CuNb [P4/mmm, #123]; mBEEF; cell volume per atom 14.5 Å3/atom
ordered Pd2In0.5Ga0.5Al2 [C2/m, #12], under an applied pressure of 6 GPa; MACE-MPA-0 (machine-learned potential); cell volume per atom 16.3 Å3/atom
Bi3Sc4Te [Cmmm, #65]; PET-MAD-S 1.6 (machine-learned potential); cell volume per atom 26.9 Å3/atom
CoAu7 [Fm-3m, #225]; optB86b-vdW (remark: not the ground state); cell volume per atom 16.9 Å3/atom
SnIrCoSc3 [I4/mmm, #139]; PBEsol; cell volume per atom 17.8 Å3/atom
CNH6F [R3m], +1.5% biaxial strain in the (0001) plane; r²SCAN+D3(BJ); cell volume per atom 8.2 Å3/atom
SrPb3Se4 [Cmmm]; PET-OMat-S (machine-learned potential); cell volume per atom 30.4 Å3/atom
CoRuSc4 [I422, #97]; r²SCAN+rVV10; cell volume per atom 19.0 Å3/atom
InRhHf4 [P4/mmm, #123]; r2SCAN; cell volume per atom 20.4 Å3/atom
PbSnGe3Si3 [Pm, #6]; SOGGA; cell volume per atom 24.5 Å3/atom
MgRuCuSi [F-43m]; SevenNet-0 (machine-learned potential); cell volume per atom 13.2 Å3/atom
Co2CaSi2 [I4/mmm, #139], uniaxial [110] strain of +3%; PBEsol; cell volume per atom 14.7 Å3/atom
ordered PbZnSe1.5Te0.5 [C2, #5]; HSE06; cell volume per atom 31.7 Å3/atom
Nb2ScK3O8 [P-3m1, #164]; r²SCAN+D3(BJ)-ATM; cell volume per atom 16.1 Å3/atom
SiC [P3m1], +1.5% uniaxial strain along [11-20]; AM05; cell volume per atom 10.4 Å3/atom; vs observed: unstrained SiC (R3m): volume = 10.34 Å³/atom (diffraction)
B6N5P [Pmm2]; MS0; cell volume per atom 6.7 Å3/atom
ordered Ba0.5Sr0.5Mg2 [F-43m, #216]; PBEsol; cell volume per atom 31.5 Å3/atom
Cd2Si2Bi3Sb [C2, #5]; HSE06; cell volume per atom 32.6 Å3/atom
Zn2CuAs [Fm-3m]; PBEsol; cell volume per atom 15.0 Å3/atom
Ag3ScAs2O8 [C2/m, #12], uniaxial [010] strain of +3%; TM; cell volume per atom 13.5 Å3/atom
nickel monosilicide [P4/nmm, #129]; HSEsol+SOC; cell volume per atom 11.1 Å3/atom; vs observed: NiSi (Pnma): volume = 12.15 Å³/atom (diffraction)
TaAl [P21/m]; MS-B86bl; cell volume per atom 16.6 Å3/atom
GaMg3La4 [R-3m, #166]; HSEsol+SOC; cell volume per atom 29.1 Å3/atom
Ga2Fe2Rh3Co [Fmmm, #69]; r²SCAN+rVV10; cell volume per atom 12.9 Å3/atom
LiY3La2S8 [P1, #1]; MACE-MPA-0 (machine-learned potential); cell volume per atom 21.8 Å3/atom
V4Pd [I4/mmm]; PBEsol; cell volume per atom 13.3 Å3/atom
MgGeN2 [R-3m], +0.5% uniaxial strain along [11-20]; PBEsol; cell volume per atom 9.5 Å3/atom
GaPtZr [P63/mmc, #194]; PET-OMat-S (machine-learned potential); cell volume per atom 17.3 Å3/atom
Sr2Se3 [I41md, #109]; LDA; cell volume per atom 25.9 Å3/atom
cadmium diarsenide [I4122, #98], under an applied pressure of 1.5 GPa; PET-OMAD-S (machine-learned potential); cell volume per atom 23.9 Å3/atom
GaAl2N2Sb [I-4m2]; PBEsol; cell volume per atom 15.8 Å3/atom
HfSc2N2 [Immm, #71]; LDA; cell volume per atom 13.3 Å3/atom